Calculated properties

| compound | symmetry | case | functional | V/N [Å3/atom] | expt. |
|---|---|---|---|---|---|
| YCu3V4O12 | Im-3 | - | r2SCAN | 9.7 | - |
| CsCdAuS2 | Cmme | - | r²SCANh | 28.8 | volume 27.93 Å³/atom (diffraction) |
| Ca7Ce8Re8GaH48 | Imm2 | - | r²SCAN+U | 11.1 | - |
| MgBe2As2 | P-3m1 | - | r²SCAN+rVV10 | 15.8 | - |
| NiZnAl4 | I4_1/amd | - | r2SCAN | 16.0 | - |
| Ba7MnTa16O48 | P-31m | - | r²SCANh | 15.2 | - |
| Al2Te4O11 | P2_1/c | - | r²SCAN+D4 | 14.2 | - |
| Sr9Ca17ZnO27 | R3m | - | r2SCAN | 14.7 | - |
| Sr3CaAg4 | Pm | - | r2SCAN | 30.4 | - |
| KLiSe | P4/nmm | - | r2SCAN | 24.4 | volume 24.62 Å³/atom (diffraction) |
| thallium gallium selenide (TlGaSe2) | I4/mcm | - | r2SCAN | 26.5 | volume 26.01 Å³/atom (diffraction) |
| Mo16Ru48O | P3m1 | spin-paired calculation | r2SCAN | 13.9 | - |
| Hf4Co2In5 | P2/m | - | r2SCAN | 19.8 | - |
| BaSrZrNbO6 | P4mm | - | PBEsol | 13.8 | - |
| ScNiSn | Pnma | - | r²SCAN+rVV10 | 17.8 | volume 18.03 Å³/atom (diffraction) |
| Cu2B2Se3S | C2 | - | r2SCAN | 16.1 | - |
| Ag16In8Al8PoSe31 | P1 | - | HSEsol | 25.8 | - |
| Ba4Ge2Te5Se3 | P1 | - | r²SCAN+rVV10 | 34.8 | - |
| Au2Sb3 | P6_3/mmc | - | r²SCAN+D4 | 24.0 | - |
| BaGaF5 | P2_12_12_1 | - | r²SCAN+rVV10 | 13.6 | volume 14.02 Å³/atom (diffraction) |
| KNa2CrO4 | I-42m | - | r²SCAN+U | 14.8 | - |
| Y8Ir8Si4N | P-1 | no spin | r2SCAN | 19.5 | - |
| ScHf2Sn | Cmcm | - | r2SCAN | 21.8 | - |
| AgZnGaTe3 | I-42d | - | r²SCAN+rVV10 | 29.4 | - |
| Hf4CoAg | P4/mmm | - | r2SCAN | 19.1 | - |
| MgGeBr4 | R-3m | - | r²SCAN+rVV10 | 27.8 | - |
| FeAlSi | I4mm | - | r2SCAN | 12.1 | - |
| Cu2PdTe6 | P-31m | - | r²SCAN+rVV10 | 23.7 | - |
| Y2VO5 | C2/c | - | HSE06 | 14.1 | - |
| Ba2SrSc2O6 | I4/mmm | - | r2SCAN | 16.0 | - |
| Sr8V6O19 | Amm2 | - | r2SCAN | 12.7 | - |
| ScHf3C3N | I4mm | - | r2SCAN | 12.3 | - |